First-principles data

1. manganese sulfide (MnS) in P6<sub>3</sub>/mmc, at 7.5 GPa: PBEsol volume 12.2 Å³/atom [lab value: MnS (F-43m) at ambient pressure: volume = 21.95 Å³/atom (diffraction)]